Computed values

1. CdIn2SiO6 (R-3): DFT-PBEsol electron band mass 0.20 m_0
2. brookite (TiO2): DFT-HSE06 theoretical smallest valence-to-conduction band gap at the same k-point 3.876 eV; vs expt.: band gap = 3.2 eV (brookite, direct)
3. monoclinic OsHBr6 (C2/m, monoclinic): mBEEF electron band mass 2.49 m_0
4. orthorhombic TaNbCN (Imm2, orthorhombic): DFT-HSE06 theoretical bandgap energy 0.00 eV
5. cubic SrHg (Pm-3m, cubic): DFT-PBEsol mean atomic volume 30.2 Å3/atom; vs expt.: volume = 30.93 Å³/atom (diffraction)
6. tetragonal ordered CeMnSi0.25Ge0.75 (I4mm, tetragonal), at 20 GPa: HISS theoretical bandgap energy 0.00 eV
7. trigonal Mg4CdZnO6 (P-3m1, trigonal), under uniaxial strain of -2.4% in the [0001] direction: DFT (LDA) theoretical bandgap energy 2.40 eV
8. SnTe3 (P4/mmm): DFT-PBEsol mean atomic volume 31.2 Å3/atom
9. cubic HfPdGe (F-43m, cubic): DFT (LDA) formation energy from the elements -0.80 eV/atom
10. tetragonal Zn3WN4 (I-42m, tetragonal): DFT-PBEsol mean atomic volume 12.0 Å3/atom
11. AgAu2AsS4 (I-42m): PET-OMAD-S (machine-learned potential) (remark: without LO-TO splitting) highest phonon wavenumber at q = 0 (without LO–TO splitting) 305 1/cm
12. hexagonal KLaS2 (P63/mmc, hexagonal): r²SCAN+D3(BJ)-ATM static dielectric constant ε_0 11.6